Crystal & Space group & lab value & Theory & Average volume per atom [Å3/atom] \\
\hline
GaFeNiO4 & Imma, orthorhombic & - & r2SCAN & 10 \\
hexagonal indium nitride & - & volume = 15.39 Å³/atom (diffraction) & r2SCAN & 16 \\
Ni2LaAsN & Cmcm, orthorhombic & - & r2SCAN & 15 \\
MoRu4Ga3 & I4/mmm & - & r2SCAN & 14 \\
W7RhS16 & P1, triclinic & - & HSE06+D3 & 17 \\
Rb2TiTe2Se & P-1 & - & r2SCAN+rVV10 & 39 \\
CdLu2O4 & Fd-3m, cubic & - & r2SCAN & 15 \\
CdHgTe2 & C2/m, monoclinic & - & r2SCAN & 32 \\
GaZr3O & Cmcm, orthorhombic & - & LDA & 16 \\
MoHfN2 & P6_3/mmc, hexagonal & - & r2SCAN & 11 \\
Ga3Cs5Se7 & C2/m, monoclinic & volume = 35.97 Å³/atom (diffraction) & r2SCAN+rVV10 & 35 \\
Ag3Dy3Sb4 & I-43d, cubic & - & r2SCAN & 24 \\
CoTcZr2 & Fm-3m, cubic & - & r2SCAN & 17 \\
Fe5B3 & I4/mcm & - & r2SCAN & 9 \\
Cu8In4Al4SbTe15 & P1 & - & HSEsol & 28 \\
Y2CaGe4O12 & Cmme, orthorhombic & - & HSE06 & 13 \\